PBEsol predicts that a gadolinium substitutional on yttrium in orthorhombic YTiO3 (1 in 8) has a lattice constant a of 5.646 Å, a unit cell dimension b of 7.583 Å, a unit-cell edge length c of 5.274 Å, a mean distance between the dopant and its 8 nearest neighbours of 2.458 Å and a volumetric strain based on volume per atom of 0.229 %. r2SCAN gives AuAg4In7 intermetallic (Amm2) a lattice constant a of 5.712 Å, a unit cell dimension b of 9.971 Å and a unit-cell edge length c of 9.306 Å. r2SCAN predicts that a gold substitutional on palladium in LuPdAs (lutetium palladium arsenide) (P31m) (1 in 9) has a lattice constant a of 6.976 Å, a unit-cell edge length c of 3.950 Å, a mean distance between the dopant and its 4 nearest neighbours of 2.706 Å and a volumetric strain based on volume per atom of 0.696 %. HSE06 predicts that Sr2HFCl2 (P-4m2) has a lattice constant a of 4.131 Å and a unit-cell edge length c of 6.977 Å. r2SCAN gives an oxygen substitutional on nitrogen (next to 6 Mo) in Ti2Mo6CN3 (C2) (1 in 9) a lattice constant a of 6.011 Å, a unit cell dimension b of 7.939 Å, a unit-cell edge length c of 6.040 Å, a mean distance between the dopant and its 6 nearest neighbours of 2.179 Å and a volumetric strain based on volume per atom of 0.140 %. r2SCAN predicts that Ir substituting for Fe (site 2 of 4) in Fe13Ge3 (Pm-3m) (1 in 26) has a lattice constant a of 5.787 Å, a mean distance between the dopant and its 8 nearest neighbours of 2.517 Å and a volumetric strain based on volume per atom of 1.103 %. r2SCAN predicts that a selenium substitutional on tellurium (site 2 of 2) in Cu2CdSnSTe3 (Cm) (1 in 12) has a lattice constant a of 8.559 Å, a unit cell dimension b of 8.579 Å, a unit-cell edge length c of 7.306 Å, a mean distance between the dopant and its 4 nearest neighbours of 2.551 Å and a volumetric strain based on volume per atom of -1.283 %. r2SCAN predicts that HfCu2Si2 (hafnium copper silicide) (I4/mmm) has a lattice constant a of 3.707 Å and a unit-cell edge length c of 10.20 Å. r2SCAN gives a lithium substitutional on palladium (site 2 of 4) in MgHf2Pd9 intermetallic (P4/mmm) (1 in 18) a lattice constant a of 3.952 Å, a unit-cell edge length c of 11.99 Å, a mean distance between the dopant and its 12 nearest neighbours of 2.821 Å and a volumetric strain based on volume per atom of -0.122 %. r2SCAN predicts that a germanium substitutional on vanadium in A15 V3Co (1 in 24) has a lattice constant a of 4.617 Å, a mean distance between the dopant and its 14 nearest neighbours of 2.694 Å and a volumetric strain based on volume per atom of 0.087 %. r2SCAN gives an indium substitutional on tin (6-fold site) in Pt2AuSn4 intermetallic (R-3m) (1 in 16) a lattice constant a of 4.386 Å, a unit-cell edge length c of 27.71 Å, a mean distance between the dopant and its 6 nearest neighbours of 2.893 Å and a volumetric strain based on volume per atom of -0.292 %. r2SCAN predicts that Mg15CdRh8 (Imm2) has a lattice constant a of 8.747 Å, a unit cell dimension b of 11.72 Å and a unit-cell edge length c of 8.666 Å. r2SCAN predicts that CuPt-ordered InGaSb2 (R3m) has a lattice constant a of 4.487 Å, a unit-cell edge length c of 22.06 Å, a ρ_calc of 5.543 g/cm3, a mean NN distance of 2.705 Å and a shortest interatomic distance of 2.655 Å. r2SCAN gives a lead substitutional on zinc (site 1 of 2) in monoclinic ZnP2 (1 in 16) a lattice constant a of 8.858 Å, a unit cell dimension b of 7.270 Å, a unit-cell edge length c of 7.657 Å, a mean distance between the dopant and its 4 nearest neighbours of 2.695 Å and a volumetric strain based on volume per atom of 2.192 %. r2SCAN predicts that Cs2PSe5 (P-1) has a lattice constant a of 7.499 Å, a unit cell dimension b of 7.623 Å and a unit-cell edge length c of 10.33 Å. r2SCAN gives K2SrCr2O8 (R-3m) a lattice constant a of 5.641 Å and a unit-cell edge length c of 21.06 Å. Experiment gives it a = 5.678, c = 21.027 Å (298 K, powder X-ray diffraction). r2SCAN predicts that an indium substitutional on germanium (site 1 of 3) in SnGe7 (tin germanide) (R3) (1 in 28) has a lattice constant a of 10.12 Å, a unit-cell edge length c of 6.094 Å, a mean distance between the dopant and its 4 nearest neighbours of 2.694 Å and a volumetric strain based on volume per atom of 1.040 %. r2SCAN predicts that WMo2Cr intermetallic (P4/mmm) has a lattice constant a of 3.090 Å, a unit-cell edge length c of 6.168 Å, a ρ_calc of 12.06 g/cm3, a mean NN distance of 2.658 Å and a shortest interatomic distance of 2.641 Å. r2SCAN gives a niobium substitutional on titanium in TiSiO4 (F-43m) (1 in 4) a lattice constant a of 7.960 Å, a mean distance between the dopant and its 4 nearest neighbours of 1.884 Å and a volumetric strain based on volume per atom of 2.421 %. r2SCAN predicts that a phosphorus substitutional on tellurium in Sn2AsTe (R-3m) (1 in 7) has a lattice constant a of 4.204 Å, a unit-cell edge length c of 21.03 Å, a mean distance between the dopant and its 6 nearest neighbours of 2.880 Å and a volumetric strain based on volume per atom of -2.533 %. PBEsol gives Au2Ag7Sn3 intermetallic (Amm2) a lattice constant a of 9.481 Å, a unit cell dimension b of 3.025 Å and a unit-cell edge length c of 15.73 Å. r2SCAN predicts that Bi substituting for Al in Al6Ge5 (R-3c) (1 in 24) has a lattice constant a of 11.57 Å, a unit-cell edge length c of 11.72 Å, a mean distance between the dopant and its 5 nearest neighbours of 2.893 Å and a volumetric strain based on volume per atom of 2.018 %. HSE06 predicts that an antimony substitutional on phosphorus (site 2 of 2) in Na2CaP2O7 (P-1) (1 in 8) has a lattice constant a of 5.453 Å, a unit cell dimension b of 7.228 Å, a unit-cell edge length c of 8.960 Å, a mean distance between the dopant and its 4 nearest neighbours of 1.867 Å and a volumetric strain based on volume per atom of 2.699 %. r2SCAN predicts that In4AlAs5 (indium aluminum arsenide) (Cm) has a lattice constant a of 7.367 Å, a unit cell dimension b of 21.29 Å and a unit-cell edge length c of 4.255 Å.